Hg3Zn2Se2Te3 (Imm2) | r2SCAN (remark: doubtful: two programs disagree under PBEsol) | lattice parameter c 31.20 Å
CaO$_{2}$ (C2/c, #15) | r2SCAN+D3(BJ)-ATM (remark: without LO-TO splitting) | highest optical phonon frequency at Γ 897 cm⁻¹
NbLaO$_{4}$ (P2/c, #13) | HSE06+BSE (remark: doubtful) | binding energy E$_{bind}$ of the lowest momentum-direct exciton 0.904 eV | n at 589 nm including e–h interaction 2.229; vs measured: NbLaO4 (C2/c): refractive index = 2.2 (at 589 nm, greatest principal value)
AuTa$_{2}$Zr$_{2}$ (I4/mmm, #139) | r2SCAN | electrical resistivity at 300 K 39.6 μΩ-cm
Zn$_{2}$TaHf (P4/mmm, #123) | optB88-vdW | theoretical bandgap 0.00 eV
ZnSiAs$_{2}$ (R3m, #160), at 4.5 GPa | r2SCAN | electronic density of states near the Fermi level (within about 0.2 eV) 0.098 states/eV per atom
chalcopyrite InCuS$_{2}$, (100) plane strained biaxially by -2% | PBEsol | volume per atom 20.5 Å3/atom; vs measured: unstrained InCuS2 (I-42d): volume = 21.20 Å³/atom (diffraction)
ZnTi$_{2}$ (P6$_{3}$/mmc, #194), at the lattice parameters of Ti$_{2}$Al | r2SCAN+D3(BJ) | spin polarization near E$_{F}$ 7.82 % | largest on-site spin moment 1.131 μ_B
AuIrTi$_{4}$ (P4/mmm, #123) | r2SCAN | lowest q = 0 optical phonon frequency ν$_{opt}$ (minus sign if imaginary) 71.26 cm⁻¹
Ni10SnSb (C2/m) | optB86b-vdW (remark: doubtful: it includes the strain energy of another functional's geometry) | formation enthalpy -0.09 eV atom⁻¹
Au$_{2}$TiSc (P4/mmm, #123) | PBEsol | speed of sound (longitudinal, polycrystalline) 3.975 km s⁻¹ | transverse sound velocity v$_{t}$ of the polycrystalline aggregate 1.754 km s⁻¹ | Debye temperature Θ$_{D}$ from the average sound velocity 225.8 K
ScBrI$_{2}$ (C2/m, #12), at 3 GPa | LDA | volume per atom 29.2 Å3/atom
Mg$_{3}$Sr$_{3}$N$_{2}$Sb$_{2}$ (Fmmm, #69) | PET-OMat-S+D3(BJ) (machine-learned potential) | K$_{0}$ 62 GPa
InCu$_{2}$Zr (Fm$\bar{3}$m, #225) | WC | volume per atom 16.0 Å3/atom; vs measured: volume = 16.15 Å³/atom (diffraction)
AlN (F$\bar{4}$3m, #216), at 16 GPa | PBEsol | volume per atom 9.8 Å3/atom; vs measured: AlN (P63mc) at ambient pressure: volume = 10.43 Å³/atom (diffraction)
Si$_{2}$Ge$_{3}$C (Cm, #8) | HSE06 | electronic density of states near the Fermi level (within about 0.2 eV) 0.030 states/eV per atom
Sn$_{2}$Au$_{4}$Mg$_{2}$CaBa (C222, #21) | TPSS (remark: doubtful: it includes the strain energy of another functional's geometry) | formation enthalpy -0.57 eV atom⁻¹
VAg$_{3}$O$_{4}$ (Imm2, #44) | PBEsol | formation enthalpy -0.88 eV atom⁻¹
LaRu2Si2N (I4/mmm), -3% uniaxial strain along [110] | HSE12s | theoretical bandgap 0.00 eV
ZnGeO$_{3}$ (Amm2, #38), uniaxially strained by +2% along [010] | r2SCAN | volume per atom 14.3 Å3/atom
Ti$_{2}$SnCaO$_{6}$ (Amm2, #38) | r2SCAN | formation enthalpy -3.00 eV atom⁻¹
Mg$_{3}$SrSi$_{2}$ (Pn$\bar{3}$m, #224) | PBEsol | volume per atom 25.5 Å3/atom
In$_{2}$Y$_{2}$Se$_{3}$S$_{3}$ (Cm, #8) | LDA | directionally averaged hole effective mass (harmonic mean) 0.522 m_e
Y3SeS2F3 (R32) | HSE06 | directionally averaged hole effective mass (harmonic mean) 0.582 m_e | excess enthalpy over a mechanical mixture of P$\bar{6}$m2 YSeF and P$\bar{6}$m2 YSF 6.874 meV per atom
Fe$_{2}$LiSiP (I4mm, #107) | SevenNet-l3i5 (machine-learned potential) | elastic modulus C$_{44}$ 54.39 GPa | ν$_{VRH}$ 0.334 | speed of sound (longitudinal, polycrystalline) 7.225 km s⁻¹ | transverse sound velocity v$_{t}$ of the polycrystalline aggregate 3.611 km s⁻¹ | Debye temperature Θ$_{D}$ from the average sound velocity 507.6 K
AlBNP (Pmm2, #25), uniaxially strained by +2.4% along [001] | r2SCAN | longest Al–neighbour distance in the first coordination sphere 1.917 Å | strain averaged over the two transverse directions -0.660 %
MnZnSe2 (R-3m) | LDA+SOC (remark: not the ground state) | magnetic moment 1.13 μ_B/atom
TaBaO$_{3}$ (Pm$\bar{3}$m, #221) | TPSS | electronic density of states near the Fermi level (within about 0.4 eV) 0.234 states/eV per atom
Zr2As (I4/mmm), -1% uniaxial strain along [001] | r2SCAN | lattice parameter a 3.953 Å | lattice parameter c 15.07 Å | density ρ 7.259 g/cm³ | average distance from each atom to its closest neighbor 2.771 Å | shortest Zr–X distance (X in the first shell) 2.759 Å | longest Zr–neighbour distance in the first coordination sphere 2.872 Å
SnCa$_{2}$SrO (P4/mmm, #123) | r2SCAN | density ρ 4.177 g/cm³ | average distance from each atom to its closest neighbor 2.660 Å | lattice parameter a 4.886 Å | lattice parameter c 5.038 Å | ⟨d$_{NN}$⟩ (Ca site, 2-fold coordination) 2.443 Å
Pb$_{2}$Sn$_{2}$SSe$_{2}$Te (Pmm2, #25) | r2SCAN | lattice parameter a 4.299 Å | lattice parameter b 6.167 Å | lattice parameter c 9.050 Å | density ρ 6.708 g/cm³ | average distance from each atom to its closest neighbor 2.914 Å
β-Nb$_{2}$N | SCAN+rVV10 | volume per atom 13.3 Å3/atom